First-principles data

Co3RhAl4 (Im-3m) by PET-OMat-S (machine-learned potential) -> longitudinal wave speed cL in a polycrystal 6.717 km s⁻¹, shear sound speed (polycrystalline) 3.723 km s⁻¹, ΘD (elastic) 537.0 K
rock-salt barium monosulfide by PET-OMat-S (machine-learned potential) -> longitudinal wave speed cL in a polycrystal 4.200 km s⁻¹, shear sound speed (polycrystalline) 2.404 km s⁻¹, ΘD (elastic) 246.3 K
C4HfTa3 (Pm-3m) by MACE-MPA-0 (machine-learned potential) -> longitudinal wave speed cL in a polycrystal 6.879 km s⁻¹, shear sound speed (polycrystalline) 4.055 km s⁻¹, ΘD (elastic) 593.5 K
B2 CuSc (Pm-3m) by MACE-MPA-0 (machine-learned potential) -> longitudinal wave speed cL in a polycrystal 5.111 km s⁻¹, shear sound speed (polycrystalline) 2.852 km s⁻¹, ΘD (elastic) 365.2 K
Mo2Zr Laves phase by PET-OMat-S (machine-learned potential) -> longitudinal wave speed cL in a polycrystal 5.489 km s⁻¹, shear sound speed (polycrystalline) 2.550 km s⁻¹, ΘD (elastic) 324.0 K; vs experimental value: longitudinal speed of sound = 5.733 km/s (polycrystal, 99.3% dense, ultrasonic), transverse speed of sound = 2.76 km/s (on a polycrystal)
AlFe2Mo (Fm-3m) by SevenNet-l3i5 (machine-learned potential) -> longitudinal wave speed cL in a polycrystal 6.250 km s⁻¹, shear sound speed (polycrystalline) 2.619 km s⁻¹, ΘD (elastic) 379.6 K
MoSiV (F-43m) by MACE-MPA-0 (machine-learned potential) -> longitudinal wave speed cL in a polycrystal 5.378 km s⁻¹, shear sound speed (polycrystalline) 1.945 km s⁻¹, ΘD (elastic) 259.0 K
Fe3Ni (Pm-3m), cell parameters taken from Fe3Pd by SevenNet-l3i5 (machine-learned potential) -> longitudinal wave speed cL in a polycrystal 4.372 km s⁻¹, shear sound speed (polycrystalline) 2.291 km s⁻¹, ΘD (elastic) 324.1 K
lead(II) titanate (Pm-3m), cell parameters taken from BaTiO3 by PET-MAD-S 1.6 (machine-learned potential) -> longitudinal wave speed cL in a polycrystal 5.786 km s⁻¹, shear sound speed (polycrystalline) 3.246 km s⁻¹, ΘD (elastic) 460.6 K; vs experimental value: unstrained PbTiO3 (P4mm): Debye temperature = 337 K (polycrystal, calorimetric, specific heat)
strontium monoselenide (Fm-3m), cell parameters taken from SrTe by SevenNet-l3i5+D3(BJ) (machine-learned potential) -> longitudinal wave speed cL in a polycrystal 2.986 km s⁻¹, shear sound speed (polycrystalline) 1.896 km s⁻¹, ΘD (elastic) 187.5 K
ScNiP (F-43m) by MACE-MPA-0 (machine-learned potential) -> longitudinal wave speed cL in a polycrystal 6.792 km s⁻¹, shear sound speed (polycrystalline) 3.695 km s⁻¹, ΘD (elastic) 497.4 K
AuGdSn (F-43m), cell parameters taken from ScAuSn by MACE-MPA-0 (machine-learned potential) -> longitudinal wave speed cL in a polycrystal 4.247 km s⁻¹, shear sound speed (polycrystalline) 1.943 km s⁻¹, ΘD (elastic) 228.4 K
LaPb3 (Pm-3m), on the lattice of LaSn3 by MACE-MPA-0 (machine-learned potential) -> longitudinal wave speed cL in a polycrystal 3.434 km s⁻¹, shear sound speed (polycrystalline) 1.684 km s⁻¹, ΘD (elastic) 186.2 K
YPb3 (Pm-3m) by SevenNet-0 (machine-learned potential) -> longitudinal wave speed cL in a polycrystal 2.433 km s⁻¹, shear sound speed (polycrystalline) 0.868 km s⁻¹, ΘD (elastic) 95.23 K
face-centered cubic titanium by PET-OMat-S (machine-learned potential) -> longitudinal wave speed cL in a polycrystal 5.335 km s⁻¹, shear sound speed (polycrystalline) 2.727 km s⁻¹, ΘD (elastic) 352.2 K; vs experimental value: Ti (P63/mmc): longitudinal speed of sound = 6.13 km/s (293 K), transverse speed of sound = 3.1 km/s (iodide titanium crystal bar); Ti (hcp, P63/mmc): Debye temperature = 426 K (0 K, calorimetric)
BiFeO6Sr2 (Fm-3m) by MACE-MPA-0 (machine-learned potential) (remark: not the ground state) -> longitudinal wave speed cL in a polycrystal 6.087 km s⁻¹, shear sound speed (polycrystalline) 3.279 km s⁻¹, ΘD (elastic) 453.7 K
NiW2 (Fm-3m) by EAM (force field) (remark: doubtful: the cell is unstable against strain in DFT) -> longitudinal wave speed cL in a polycrystal 4.213 km s⁻¹, shear sound speed (polycrystalline) 1.699 km s⁻¹, ΘD (elastic) 223.2 K
Fe7Pd (Im-3m) by MACE-MPA-0 (machine-learned potential) -> longitudinal wave speed cL in a polycrystal 5.875 km s⁻¹, shear sound speed (polycrystalline) 3.053 km s⁻¹, ΘD (elastic) 439.1 K
B2 GaIr by DFT (PBE) (remark: doubtful: differences from other cells or methods may come from unequal k-meshes, smearings or other settings) -> longitudinal wave speed cL in a polycrystal 4.348 km s⁻¹, shear sound speed (polycrystalline) 1.853 km s⁻¹, ΘD (elastic) 256.9 K
O6PbSnV2 (Fm-3m) by PET-OMat-S (machine-learned potential) -> longitudinal wave speed cL in a polycrystal 5.710 km s⁻¹, shear sound speed (polycrystalline) 2.684 km s⁻¹, ΘD (elastic) 391.4 K
hcp gold (P6_3/mmc) by DFT-LDA -> longitudinal wave speed cL in a polycrystal 3.744 km s⁻¹, shear sound speed (polycrystalline) 1.564 km s⁻¹, ΘD (elastic) 206.3 K; vs experimental value: Au (Fm-3m): longitudinal speed of sound = 3240 m/s, or 3.24 km/s (293 K, hard drawn); Au (phase not stated): transverse speed of sound = 1.2 km/s (hard drawn, isotropic), Debye temperature = 165 K (value at absolute zero)
rock-salt titanium(III) nitride (Fm-3m) by SevenNet-0 (machine-learned potential) -> longitudinal wave speed cL in a polycrystal 9.566 km s⁻¹, shear sound speed (polycrystalline) 5.198 km s⁻¹, ΘD (elastic) 811.9 K; vs experimental value: longitudinal speed of sound = 9.4 km/s (Brillouin scattering), transverse speed of sound = 5.72 km/s (Brillouin scattering), Debye temperature = 636 K (rock-salt (B1))
Al2PtTi (Fm-3m), cell parameters taken from TiNiAl2 by PET-OMat-S (machine-learned potential) -> longitudinal wave speed cL in a polycrystal 5.516 km s⁻¹, shear sound speed (polycrystalline) 2.602 km s⁻¹, ΘD (elastic) 360.5 K
cubic titanium(IV) carbide by MACE-MPA-0 (machine-learned potential) -> longitudinal wave speed cL in a polycrystal 10.57 km s⁻¹, shear sound speed (polycrystalline) 6.458 km s⁻¹, ΘD (elastic) 980.1 K; vs experimental value: longitudinal speed of sound = 10.09 km/s (ceramic, 96% dense, pulse-echo ultrasonic), transverse speed of sound = 6.1 km/s (ceramic, 96% dense, pulse-echo ultrasonic), Debye temperature = 935 K (single crystal, 295 K, from elastic constants, ultrasonic coherent pulse/cw velocities along [110])
BaO6Ru2Sr (Fm-3m) by PET-OMat-S (machine-learned potential) -> longitudinal wave speed cL in a polycrystal 6.006 km s⁻¹, shear sound speed (polycrystalline) 3.162 km s⁻¹, ΘD (elastic) 448.6 K
cubic calcium titanium trioxide (Pm-3m) by PET-OMat-S (machine-learned potential) -> longitudinal wave speed cL in a polycrystal 8.962 km s⁻¹, shear sound speed (polycrystalline) 5.132 km s⁻¹, ΘD (elastic) 746.6 K; vs experimental value: CaTiO3 (Pnma): Debye temperature = 750 K (calorimetric, from low-temperature heat capacity); CaTiO3 (perovskite, Pnma): longitudinal speed of sound = 8.84 km/s (isotropic aggregate), transverse speed of sound = 5.07 km/s (isotropic aggregate)
CdO (Fm-3m) by DFT (PBEsol) -> longitudinal wave speed cL in a polycrystal 5.063 km s⁻¹, shear sound speed (polycrystalline) 2.419 km s⁻¹, ΘD (elastic) 345.6 K; vs experimental value: Debye temperature = 450 K
LiPd7 (Fm-3m) by DFT-LDA -> longitudinal wave speed cL in a polycrystal 5.000 km s⁻¹, shear sound speed (polycrystalline) 2.364 km s⁻¹, ΘD (elastic) 330.1 K
Ti4C3N (Pm-3m) by PET-OMAD-S (machine-learned potential) -> longitudinal wave speed cL in a polycrystal 9.701 km s⁻¹, shear sound speed (polycrystalline) 5.696 km s⁻¹, ΘD (elastic) 881.0 K
half-Heusler BiCoHf (F-43m) by PET-OMat-S (machine-learned potential) -> longitudinal wave speed cL in a polycrystal 4.110 km s⁻¹, shear sound speed (polycrystalline) 2.346 km s⁻¹, ΘD (elastic) 286.8 K
rock-salt lanthanum monoxide (Fm-3m) by PET-MAD-S 1.6 (machine-learned potential) -> longitudinal wave speed cL in a polycrystal 5.114 km s⁻¹, shear sound speed (polycrystalline) 2.887 km s⁻¹, ΘD (elastic) 371.3 K; vs experimental value: Debye temperature = 305 K (polycrystal, calorimetric, normal-state heat capacity)
R8 germanium (R-3) by DFT (PBE) -> longitudinal wave speed cL in a polycrystal 4.385 km s⁻¹, shear sound speed (polycrystalline) 2.639 km s⁻¹, ΘD (elastic) 311.8 K; vs experimental value: Ge (Fd-3m): longitudinal speed of sound = 5.4 km/s (low frequency), Debye temperature = 375 K (single crystal, from elastic constants, measured elastic constants); Ge (cubic, Fd-3m): transverse speed of sound = 3.2 km/s